HSE06 run on AgNO3 (R3c) (remark: relaxed again into space group R-3c, with a volume 11% larger than its try's) finished: highest zone-centre vibrational wavenumber from HSE06, excluding the LO shift = 1404 1/cm, HSE06 integrated intensity of the strongest infrared band = 2779 km/mol per formula unit, HSE06 total integrated infrared absorption intensity per unit volume = 42.46 km/mol per Å³, fraction of the total IR intensity in the strongest line (HSE06) = 94 %, position of the strongest IR peak (HSE06) = 1391 1/cm
HSE06+D3 run on In2SnSe (I-42d) finished: highest zone-centre vibrational wavenumber from HSE06, excluding the LO shift = 208 1/cm
HSE06 run on chalcopyrite AgAlSe2 finished: highest zone-centre vibrational wavenumber from HSE06, excluding the LO shift = 362 1/cm, absolute Raman efficiency of the dominant line in the 150 to 450 cm⁻¹ window at the HSE06 level = 731.5 10⁻⁹ per cm and steradian, HSE06 differential Raman cross section per unit volume summed over all non-LO lines between 150 and 450 cm⁻¹ = 832.5 10⁻⁹ per cm and steradian, fraction of the full spectrum's integrated Raman intensity due to the strongest line from 150 to 450 cm⁻¹, calculated with HSE06 = 56 %, position of the strongest Raman peak between 150 and 450 cm⁻¹ (HSE06) = 173 1/cm
HSE06 run on GdCuO2 (R-3m) finished: highest zone-centre vibrational wavenumber from HSE06, excluding the LO shift = 665 1/cm, absolute Raman efficiency of the dominant line above 50 cm⁻¹ at the HSE06 level = 93.5 10⁻⁹ per cm and steradian, HSE06 Raman efficiency summed over all non-longitudinal modes above 50 cm⁻¹ = 101.0 10⁻⁹ per cm and steradian, strongest-peak-to-total Raman area ratio A_peak/A_total (HSE06) = 93 %, position of the strongest Raman peak (HSE06) = 356 1/cm
HSE06 run on NiWO4 (P2/c, monoclinic) finished: highest zone-centre vibrational wavenumber from HSE06, excluding the LO shift = 915 1/cm, absolute Raman efficiency of the dominant line above 50 cm⁻¹ at the HSE06 level = 848.8 10⁻⁹ per cm and steradian, HSE06 Raman efficiency summed over all non-longitudinal modes above 50 cm⁻¹ = 1892.2 10⁻⁹ per cm and steradian, strongest-peak-to-total Raman area ratio A_peak/A_total (HSE06) = 45 %, position of the strongest Raman peak (HSE06) = 915 1/cm; vs experiment: highest zone-centre phonon = 892 cm⁻¹ (monoclinic wolframite, single crystal, 300 K, polarized Raman scattering)
HSE06 run on SrUO4 (R-3m, rhombohedral) finished: highest zone-centre vibrational wavenumber from HSE06, excluding the LO shift = 722 1/cm, absolute Raman efficiency of the dominant line above 50 cm⁻¹ at the HSE06 level = 859.6 10⁻⁹ per cm and steradian, HSE06 Raman efficiency summed over all non-longitudinal modes above 50 cm⁻¹ = 1639.1 10⁻⁹ per cm and steradian, strongest-peak-to-total Raman area ratio A_peak/A_total (HSE06) = 52 %, position of the strongest Raman peak (HSE06) = 517 1/cm
HSE06 run on BaMn2O4 (P21/m, monoclinic) finished: highest zone-centre vibrational wavenumber from HSE06, excluding the LO shift = 659 1/cm, HSE06 integrated intensity of the strongest infrared band = 2106 km/mol per formula unit, HSE06 total integrated infrared absorption intensity per unit volume = 51.65 km/mol per Å³, fraction of the total IR intensity in the strongest line (HSE06) = 42 %, position of the strongest IR peak (HSE06) = 466 1/cm
HSE06+D3 run on Cr2Ta2O11 (R-3m, rhombohedral) finished: highest zone-centre vibrational wavenumber from HSE06, excluding the LO shift = 1135 1/cm, absolute Raman efficiency of the dominant line above 50 cm⁻¹ at the HSE06 level = 931.5 10⁻⁹ per cm and steradian, strongest-peak-to-total Raman area ratio A_peak/A_total (HSE06) = 35 %, HSE06 Raman efficiency summed over all non-longitudinal modes above 50 cm⁻¹ = 2686.8 10⁻⁹ per cm and steradian, position of the strongest Raman peak (HSE06) = 816 1/cm
HSE06 run on Mg2CdZnS4 (I-42m, tetragonal) finished: highest zone-centre vibrational wavenumber from HSE06, excluding the LO shift = 343 1/cm, HSE06 integrated intensity of the strongest infrared band = 841 km/mol per formula unit, HSE06 total integrated infrared absorption intensity per unit volume = 14.80 km/mol per Å³, fraction of the total IR intensity in the strongest line (HSE06) = 31 %
HSE06 run on double perovskite La2NiTiO6 finished: highest zone-centre vibrational wavenumber from HSE06, excluding the LO shift = 724 1/cm, absolute Raman efficiency of the dominant line above 50 cm⁻¹ at the HSE06 level = 118.1 10⁻⁹ per cm and steradian, HSE06 Raman efficiency summed over all non-longitudinal modes above 50 cm⁻¹ = 631.9 10⁻⁹ per cm and steradian, strongest-peak-to-total Raman area ratio A_peak/A_total (HSE06) = 19 %, position of the strongest Raman peak (HSE06) = 724 1/cm
HSE06+D3 run on MoSe2 (R3m, rhombohedral) finished: highest zone-centre vibrational wavenumber from HSE06, excluding the LO shift = 375 1/cm, absolute Raman efficiency of the dominant line above 50 cm⁻¹ at the HSE06 level = 7426.8 10⁻⁹ per cm and steradian, strongest-peak-to-total Raman area ratio A_peak/A_total (HSE06) = 82 %, HSE06 Raman efficiency summed over all non-longitudinal modes above 50 cm⁻¹ = 9081.4 10⁻⁹ per cm and steradian, position of the strongest Raman peak (HSE06) = 265 1/cm; vs experiment: MoSe2 (bilayer, P63/mmc): highest zone-centre phonon = 354 cm⁻¹ (few layers, 2 layers, 4 K, near-resonant Raman)
HSE06 run on GaAl4Sb5 (Imm2, orthorhombic) finished: highest zone-centre vibrational wavenumber from HSE06, excluding the LO shift = 327 1/cm, HSE06 integrated intensity of the strongest infrared band = 615 km/mol per formula unit, HSE06 total integrated infrared absorption intensity per unit volume = 7.07 km/mol per Å³, fraction of the total IR intensity in the strongest line (HSE06) = 30 %, position of the strongest IR peak (HSE06) = 317 1/cm
HSE06 run on KTbZnTe3 (Cmcm, orthorhombic) finished: highest zone-centre vibrational wavenumber from HSE06, excluding the LO shift = 187 1/cm, absolute Raman efficiency of the dominant line above 50 cm⁻¹ at the HSE06 level = 647.0 10⁻⁹ per cm and steradian, HSE06 Raman efficiency summed over all non-longitudinal modes above 50 cm⁻¹ = 1548.7 10⁻⁹ per cm and steradian, strongest-peak-to-total Raman area ratio A_peak/A_total (HSE06) = 42 %, position of the strongest Raman peak (HSE06) = 123 1/cm
HSE06 run on Ba2Cu3O5 (Cmmm, orthorhombic) finished: highest zone-centre vibrational wavenumber from HSE06, excluding the LO shift = 593 1/cm, HSE06 integrated intensity of the strongest infrared band = 1552 km/mol per formula unit, HSE06 total integrated infrared absorption intensity per unit volume = 39.82 km/mol per Å³, fraction of the total IR intensity in the strongest line (HSE06) = 26 %, position of the strongest IR peak (HSE06) = 524 1/cm
HSE06 run on KGdO2 (R-3m, rhombohedral) finished: highest zone-centre vibrational wavenumber from HSE06, excluding the LO shift = 468 1/cm, absolute Raman efficiency of the dominant line above 50 cm⁻¹ at the HSE06 level = 86.1 10⁻⁹ per cm and steradian, HSE06 Raman efficiency summed over all non-longitudinal modes above 50 cm⁻¹ = 89.7 10⁻⁹ per cm and steradian, strongest-peak-to-total Raman area ratio A_peak/A_total (HSE06) = 96 %, position of the strongest Raman peak (HSE06) = 339 1/cm
HSE06 run on ZnInAlS4 (I-4, tetragonal) finished: highest zone-centre vibrational wavenumber from HSE06, excluding the LO shift = 449 1/cm, absolute Raman efficiency of the dominant line above 50 cm⁻¹ at the HSE06 level = 695.2 10⁻⁹ per cm and steradian, HSE06 Raman efficiency summed over all non-longitudinal modes above 50 cm⁻¹ = 1432.2 10⁻⁹ per cm and steradian, strongest-peak-to-total Raman area ratio A_peak/A_total (HSE06) = 49 %, position of the strongest Raman peak (HSE06) = 213 1/cm
HSE06 run on BaAu2Se2 (I41/amd) finished: highest zone-centre vibrational wavenumber from HSE06, excluding the LO shift = 239 1/cm, absolute Raman efficiency of the dominant line above 50 cm⁻¹ at the HSE06 level = 464.3 10⁻⁹ per cm and steradian, HSE06 Raman efficiency summed over all non-longitudinal modes above 50 cm⁻¹ = 739.9 10⁻⁹ per cm and steradian, strongest-peak-to-total Raman area ratio A_peak/A_total (HSE06) = 63 %, position of the strongest Raman peak (HSE06) = 207 1/cm
HSE06 run on Sr3Fe2O5 (Immm) finished: highest zone-centre vibrational wavenumber from HSE06, excluding the LO shift = 576 1/cm
HSE06 run on Ti2Si2O7 (C2/m, monoclinic) finished: highest zone-centre vibrational wavenumber from HSE06, excluding the LO shift = 1180 1/cm, absolute Raman efficiency of the dominant line above 50 cm⁻¹ at the HSE06 level = 288.8 10⁻⁹ per cm and steradian, HSE06 Raman efficiency summed over all non-longitudinal modes above 50 cm⁻¹ = 510.2 10⁻⁹ per cm and steradian, strongest-peak-to-total Raman area ratio A_peak/A_total (HSE06) = 57 %, position of the strongest Raman peak (HSE06) = 86 1/cm
HSE06 run on CoAs2O6 (P-31m, trigonal) finished: highest zone-centre vibrational wavenumber from HSE06, excluding the LO shift = 761 1/cm, HSE06 integrated intensity of the strongest infrared band = 2715 km/mol per formula unit, HSE06 total integrated infrared absorption intensity per unit volume = 68.93 km/mol per Å³, fraction of the total IR intensity in the strongest line (HSE06) = 44 %, position of the strongest IR peak (HSE06) = 569 1/cm
HSE06+D3 run on Al2SbP (I-42d) finished: highest zone-centre vibrational wavenumber from HSE06, excluding the LO shift = 449 1/cm, fraction of the total IR intensity in the strongest line (HSE06) = 38 %, HSE06 integrated intensity of the strongest infrared band = 607 km/mol per formula unit, HSE06 total integrated infrared absorption intensity per unit volume = 16.82 km/mol per Å³, position of the strongest IR peak (HSE06) = 442 1/cm
HSE06+D3 run on Cs2SnTe4 (Pnma) finished: highest zone-centre vibrational wavenumber from HSE06, excluding the LO shift = 204 1/cm, absolute Raman efficiency of the dominant line above 50 cm⁻¹ at the HSE06 level = 38951.0 10⁻⁹ per cm and steradian, strongest-peak-to-total Raman area ratio A_peak/A_total (HSE06) = 25 %, HSE06 Raman efficiency summed over all non-longitudinal modes above 50 cm⁻¹ = 158297 10⁻⁹ per cm and steradian
HSE06 run on karrooite (MgTi2O5) finished: highest zone-centre vibrational wavenumber from HSE06, excluding the LO shift = 801 1/cm, HSE06 integrated intensity of the strongest infrared band = 3256 km/mol per formula unit, HSE06 total integrated infrared absorption intensity per unit volume = 123.49 km/mol per Å³, fraction of the total IR intensity in the strongest line (HSE06) = 29 %, position of the strongest IR peak (HSE06) = 416 1/cm; vs experiment: highest zone-centre phonon = 784 cm⁻¹ (at room temperature, by Raman spectroscopy, on a powder)
HSE06 run on Na2CuF4 (P21/c, monoclinic) finished: highest zone-centre vibrational wavenumber from HSE06, excluding the LO shift = 505 1/cm, HSE06 integrated intensity of the strongest infrared band = 221 km/mol per formula unit, HSE06 total integrated infrared absorption intensity per unit volume = 13.04 km/mol per Å³, fraction of the total IR intensity in the strongest line (HSE06) = 20 %, position of the strongest IR peak (HSE06) = 428 1/cm
HSE06+D3 run on PbSnO3 (R-3, rhombohedral) finished: highest zone-centre vibrational wavenumber from HSE06, excluding the LO shift = 661 1/cm, fraction of the total IR intensity in the strongest line (HSE06) = 39 %, HSE06 integrated intensity of the strongest infrared band = 1577 km/mol per formula unit, HSE06 total integrated infrared absorption intensity per unit volume = 49.82 km/mol per Å³, position of the strongest IR peak (HSE06) = 453 1/cm
HSE06+D3 run on ZrSnO3 (R-3) finished: highest zone-centre vibrational wavenumber from HSE06, excluding the LO shift = 689 1/cm, fraction of the total IR intensity in the strongest line (HSE06) = 39 %, HSE06 integrated intensity of the strongest infrared band = 2386 km/mol per formula unit, HSE06 total integrated infrared absorption intensity per unit volume = 74.52 km/mol per Å³
HSE06+D3 run on B1 CdS finished: highest zone-centre vibrational wavenumber from HSE06, excluding the LO shift = 155 1/cm, absolute Raman efficiency of the dominant line above 50 cm⁻¹ at the HSE06 level = 0.0 10⁻⁹ per cm and steradian, HSE06 Raman efficiency summed over all non-longitudinal modes above 50 cm⁻¹ = 0.0 10⁻⁹ per cm and steradian; vs experiment: CdS (F-43m): highest zone-centre phonon = 246 cm⁻¹ (film, 4.1 nm, 100 K, in situ resonant Raman)
HSE06 run on Cr2UO6 (P-31m, trigonal) finished: highest zone-centre vibrational wavenumber from HSE06, excluding the LO shift = 777 1/cm, HSE06 integrated intensity of the strongest infrared band = 4240 km/mol per formula unit, HSE06 total integrated infrared absorption intensity per unit volume = 114.56 km/mol per Å³, fraction of the total IR intensity in the strongest line (HSE06) = 37 %
HSE06 run on Ba2LaBiO6 (C2/m, monoclinic) finished: highest zone-centre vibrational wavenumber from HSE06, excluding the LO shift = 665 1/cm, HSE06 integrated intensity of the strongest infrared band = 1186 km/mol per formula unit, HSE06 total integrated infrared absorption intensity per unit volume = 50.65 km/mol per Å³, fraction of the total IR intensity in the strongest line (HSE06) = 14 %, position of the strongest IR peak (HSE06) = 512 1/cm
HSE06 run on MgZnTi2O6 (R3, rhombohedral) finished: highest zone-centre vibrational wavenumber from HSE06, excluding the LO shift = 722 1/cm, HSE06 integrated intensity of the strongest infrared band = 2328 km/mol per formula unit, HSE06 total integrated infrared absorption intensity per unit volume = 113.68 km/mol per Å³, fraction of the total IR intensity in the strongest line (HSE06) = 20 %
HSE06 run on CuHg2GaS4 (I-4, tetragonal) finished: highest zone-centre vibrational wavenumber from HSE06, excluding the LO shift = 343 1/cm, HSE06 integrated intensity of the strongest infrared band = 1071 km/mol per formula unit, HSE06 total integrated infrared absorption intensity per unit volume = 14.33 km/mol per Å³, fraction of the total IR intensity in the strongest line (HSE06) = 42 %, position of the strongest IR peak (HSE06) = 231 1/cm
HSE06 run on HfZr2N4 (Cmcm, orthorhombic) finished: highest zone-centre vibrational wavenumber from HSE06, excluding the LO shift = 720 1/cm